At the LAK level, the (111) face of tin(II) fluoride (SnF2) (Fm-3m, no. 225) (t_film = 10.0 Å) shows a calculated band gap of 3.32 eV.

In the lab, ZnSeO3 (Pnma) shows a = 5.921, b = 7.665, c = 5.038 Å (295 K, powder XRD, on the paper's own axes). In the lab, ZnSeO3 (α) shows a density of 3.94 g/cm³. According to DFT-PBEsol, ZnSeO3 (Pnma) has a calculated density of 5.662 g/cm³, an average nearest-neighbor distance ⟨d_NN⟩ of 1.806 angstrom, a lattice parameter a of 5.891 angstrom, a b of 7.597 angstrom, a length of lattice vector c of 5.042 angstrom and an average nearest-neighbor distance around Zn (CN = 6) of 2.141 angstrom.

At the DFT-PBEsol level, O(N) (next to 1 Al and 3 Ga) in Ga2AlN2As (P3m1, no. 156) (25% O-doped) shows a DOS within ~0.4 eV of E_F of 0.176 states/eV per atom.

According to DFT-PBEsol, intermetallic AgCuZn (Imma, no. 74) has a calculated band gap of 0.00 eV.

At the DFT-PBE level, neutral Vac(N) in TaMoN2 (tantalum molybdenum nitride) (P-3m1, no. 164) (36-site supercell) shows a DOS within ~0.4 eV of E_F of 0.394 states/eV per atom.

At the DFT-HSE06 level, the (0001) surface of 4H-Ge (P63/mmc) (13.2 Å film, hydrogen-capped) shows a calculated E_g (direct) of 0.948 eV.

At the AM05 level, ordered K0.5Li0.5Ta0.5Nb0.5O3 (R3, no. 146) shows a calculated largest eigenvalue gap in the neighborhood of the Fermi level of 2.585 eV and a calculated E_LUMO − E_HOMO of 2.585 eV.

At the DFT-PBEsol level, ordered Mg0.8Zn0.2O (R-3m, no. 166) shows a lattice parameter a of 2.988 angstrom and a length of lattice vector c of 36.52 angstrom.

Measurements on ZnSiO3 (ilmenite) find a bulk modulus of 216 GPa (K' assumed 4, static compression XRD). At the SevenNet-0 (machine-learned potential) level, zinc metasilicate (ZnSiO3) (Imm2, no. 44) shows a bulk modulus B_0 of 170 GPa.

At the DFT-PBE level, CoNiSnSi (cobalt nickel tin silicide) (P4mm, no. 99) shows an average Fermi velocity of 3.202 10⁵ m/s.

At the DFT (LDA) level, the (11-20) surface of TaNbN2 (P-6m2) (8.9 Å film) (remark: doubtful: it includes the strain energy of another functional's geometry) shows a surface formation energy of 3.06 J/m².

According to HSEsol, ordered GeS0.5Se0.5(010) surface (Cm, no. 8) (t_film = 9.6 Å) has an electron affinity (EA) of 4.03 eV.

At the DFT (LDA) level, Ge(In) (next to 3 As and 1 P) in ordered InP0.5As0.5 (P3m1, no. 156) (1 of 18 replaced) (remark: doubtful: it includes the strain energy of another functional's geometry) shows an energy of substitution of 0.77 eV.

According to DFT-PBEsol, Cl(S) in sulvanite-type copper niobium sulfide (12.5% Cl-doped) (remark: doubtful) has a net spin magnetisation per cell of 0.158 μB and a largest single-site spin moment (m_max) of 0.051 μB.

At the PW91 level, the (001) surface of B19 TiPt (Pmma) (14.5 Å film) shows a DOS within ~0.2 eV of E_F of 1.001 states/eV per atom.

According to BLYP, S(P) in 3C-gallium(III) phosphide (1 of 16 replaced) (remark: doubtful: it includes the strain energy of another functional's geometry) has an energy of substitution of 0.72 eV.

At the DFT-PBE level, TiRuO4 (titanium ruthenium oxide) (P-42_1m, no. 113) shows a bulk modulus B_0 of 232 GPa.

At the DFT (LDA) level, Zr(Ti) in TiNbSi4 (titanium niobium silicide) (F222, no. 22) (16.7% Zr-doped) shows a DOS within ~0.4 eV of E_F of 0.281 states/eV per atom.

Experiment gives Co (P63/mmc) a volume of 11.08 Å³/atom (diffraction). At the DFT-PBE level, alpha-cobalt (P6_3/mmc, no. 194) shows a mean atomic volume of 10.9 Å³ per atom.

According to PET-MAD-S 1.6 (machine-learned potential), SnPb3F8 (tin lead fluoride) (Pm-3m, no. 221) (remark: doubtful: the cell and its end members may not have kept one structure) has an enthalpy of mixing ΔH_mix from the Fm-3m end members PbF2 and SnF2 of -0.023 meV atom⁻¹.

At the DFT-r2SCAN level, TiNiSi4 (titanium nickel silicide) (P4/mmm, no. 123) shows a lattice parameter a of 3.557 angstrom and a length of lattice vector c of 6.907 angstrom.

According to DFT-PBEsol, Yb4S3O (Pm-3m) (remark: doubtful: it includes the strain energy of another functional's geometry) has an enthalpy of mixing ΔH_mix from the Fm-3m end members YbO and YbS of 142.7 meV atom⁻¹.

According to MACE-MPA-0 (machine-learned potential), ordered Na0.5Li0.5Sr3IrO6 (R32, no. 155) has a Voigt–Reuss–Hill shear modulus of 45.26 GPa, a Young's modulus E in the Hill approximation of 117.0 GPa, a largest normal-mode wavenumber at the simulation cell's Brillouin-zone center of 603.7 cm-1, an enthalpy of mixing ΔH_mix from the R-3c end members LiSr3IrO6 and NaSr3IrO6 of 1.023 meV atom⁻¹, a ν_H of 0.293 and a longitudinal wave speed c_L in a polycrystal of 5.086 km/s.

According to DFT-PBEsol, the (110) surface of chalcopyrite MgSiAs2 (I-42d) (6.3 Å film) has a surface formation energy of 0.72 J/m².